First-principles data

Q: What does GGA-PBEsol give for PdCa8 [Fm-3m, cubic]?
A: The ρ is 2.09 g/cm^3, the energy relative to the most stable decomposition products is 22 meV atom⁻¹ and the DOS(E_F) is 1.02 per eV per atom.

Q: What does Boltzmann equation in PET-MAD, on a structure that the potential relaxed and DFT didn't give for Sn3Cu3Pb3Sr3SbS16 [R3c, rhombohedral] (temperature: 300)?
A: The Tr(κ_L)/3 at 300 K (BTE, ML interatomic potential) is 0.48 W/(m K), the largest principal value of the lattice thermal conductivity tensor at 300 K (machine learning interatomic potential, phonon BTE) is 0.49 W/(m K), the MLIP-BTE phonon thermal conductivity at 300 K, minimised over all directions is 0.48 W/(m K), the κ_L anisotropy (max/min) at 300 K from the phonon BTE with an ML potential is 1.02, the isotopically pure mean κ_L at 300 K (MLIP, BTE) is 0.48 W/(m K) and the average fractional linewidth Γ/ω at T = 300 K from the phonon BTE with an ML potential is 6.24 %.

Experiment gives Ca3GeO (Pnma) a volume of 21.12 Å³/atom (diffraction).
Task: estimate the r²SCAN result for Ca3GeO [Pnma].
Answer: volume 21 Å^3/atom

Task: estimate the r²SCAN result for Cu4Be10AuGa5S20 [I-4].
Answer: G-modulus 50 GPa and tensile modulus 128 GPa

Q: What does r²SCAN give for Zr5Si4O2S4 [I4mm, tetragonal] (spin-orbit: if heavy)?
A: The electrical resistivity of a square nanowire 8 nm wide at 300 K (r2SCAN, with any SOC correction) is 65.8 micro-ohm cm.

Task: estimate the GGA-PBEsol result for ZnAg3Pd2 [P4/mmm, tetragonal].
Answer: electrical resistivity at 300 K 2 micro-ohm cm

Q: What does HSEsol give for ordered Cu2Cd0.5Zn0.5O4 [I-4, tetragonal]?
A: The volume is 10 Å^3/atom.

Q: What does r²SCAN give for B2P2O7F2 [R-3, rhombohedral]?
A: The volume is 11 Å^3/atom.

Q: What does r²SCAN give for the (0 2 1) surface of Ag3Li4Se [Cmcm, orthorhombic]?
A: The surface energy γ is 0.6 J/m2.

Q: What does r²SCAN give for Ti2SnO5 [Cmcm]?
A: The ρ is 5.08 g/cm^3, the energy relative to the most stable decomposition products is 129 meV atom⁻¹ and the E_coh per atom is 6.07 eV atom⁻¹.

Task: estimate the r2SCAN+U, from the elastic constants result for Au2CuO4 [I4_1/a, tetragonal].
Answer: polycrystalline P-wave velocity V_P 3.21 km/s, polycrystalline transverse sound velocity 1.69 km/s and θ_D from the elastic constants C_ij 199 K

Task: estimate the r²SCAN result for TiGaCaN3 [Cc, monoclinic].
Answer: calculated VBM–CBM gap 3.1 eV

Task: estimate the HSE result for LaYTi2O5S2 [I4mm].
Answer: calculated VBM–CBM gap 1.9 eV

Q: What does r²SCAN give for BiBe2Au4 [Cmcm, orthorhombic]?
A: The root mean square Fermi velocity is 9.14 10⁵ m/s, the plasma energy along the a direction is 6.41 eV, the ω_p,b is 4.79 eV and the Drude plasma frequency for E ∥ c is 6.49 eV.

Task: estimate the r²SCAN result for the (10-10) surface of Pb3Sr2Si3O11 [P-6, hexagonal].
Answer: surface energy γ 0.8 J/m2

Q: What does r²SCAN give for the (1 0 0) surface of TaBiCa2O6 [P2_1, monoclinic]?
A: The surface energy γ is 1.0 J/m2.

Task: estimate the r2SCAN+U result for PrVO4 [I41/amd].
Answer: G-modulus 40 GPa and tensile modulus 109 GPa

Task: estimate the Boltzmann equation in r2SCAN+rVV10 result for ordered Mg0.4Hg0.2Zn0.4Se [I-4m2, tetragonal].
Answer: relative coherence contribution to the lattice thermal conductivity at 300 K (BTE, r2SCAN) 4.34 %, ratio of largest to smallest principal lattice thermal conductivity at 300 K from the phonon Boltzmann equation at the r²SCAN level 3.38, minimum over directions of the lattice thermal conductivity κ_l at 300 K from r2SCAN Boltzmann transport 0.96 W/(m K), r2SCAN BTE mode-averaged phonon linewidth normalized by frequency at 300 K 2.77 % and isotropically averaged lattice contribution to the thermal conductivity at 300 K (vdW-corrected r2SCAN) 2.5 W/(m K)

Task: estimate the r2SCAN+rVV10 result for CaBaPCl [R3m, rhombohedral].
Answer: calculated VBM–CBM gap 1.5 eV

Q: What does HSE give for Zn2Te7O16 [C2, monoclinic]?
A: The net magnetization is 0.0 μ_B/atom.

Task: estimate the r²SCAN result for CdLi [P-6m2, hexagonal].
Answer: formation energy per atom -0.2 eV atom⁻¹

Q: What does Boltzmann equation in PET-OMat, on a structure that the potential relaxed and DFT didn't give for MoAlO3 [P6_3/mmc, hexagonal] (temperature: 300) (remark: without scattering by spins)?
A: The Tr(κ_L)/3 at 300 K (BTE, ML interatomic potential) is 55.28 W/(m K), the largest principal value of the lattice thermal conductivity tensor at 300 K (machine learning interatomic potential, phonon BTE) is 63.66 W/(m K), the MLIP-BTE phonon thermal conductivity at 300 K, minimised over all directions is 38.52 W/(m K), the κ_L anisotropy (max/min) at 300 K from the phonon BTE with an ML potential is 1.65, the isotopically pure mean κ_L at 300 K (MLIP, BTE) is 59.23 W/(m K) and the a-axis lattice thermal conductivity at 300 K (BTE, machine-learned potential) is 63.66 W/(m K).

Task: estimate the r2SCAN+rVV10 result for Ge3Te2S6 [Cccm, orthorhombic].
Answer: net magnetization 0.0 μ_B/atom

Task: estimate the r²SCAN result for titanium(III) oxide (Ti2O3) [C2/m, monoclinic] (spin-orbit: if heavy).
Answer: α²F-weighted log-average phonon energy from r2SCAN, including any correction for SOC 29.5 meV, intrinsic London penetration depth from r²SCAN, with any correction for spin-orbit coupling 74 nm, r2SCAN superconducting coherence length in the clean limit, including any spin-orbit correction 261 nm, spread of the SC gap Δ(k) over the FS (r2SCAN, incl. any SOC correction) 55 % and r2SCAN λ⟨ω²⟩ with spin-orbit correction where applied 669 meV²